First-principles data

crystal	symmetry	theory	volume [Å³ per atom]	experiment
BaAgZn3	Fmm2	r²SCAN	22.6	-
Co$_3$FeS$_8$	R$\bar{3}$, No. 148	r²SCAN	13.8	-
TiTaSbO$_6$	P$\bar{1}$, No. 2	r²SCAN	12.3	-
MgNbFe$_4$	F$\bar{4}$3m, No. 216	r²SCAN	13.5	-
Tm$_2$Ge$_2$O$_7$	P4$_1$2$_1$2, No. 92	r²SCAN	12.6	volume 12.78 Å³/atom (diffraction)
La$_2$MnAuN	P4/mmm, No. 123	r²SCAN	21.4	-
TiCr$_2$Mn	F$\bar{4}$3m, No. 216	r²SCAN	13.3	-
SrGaH$_4$I	C2/m, No. 12	r²SCAN	18.7	-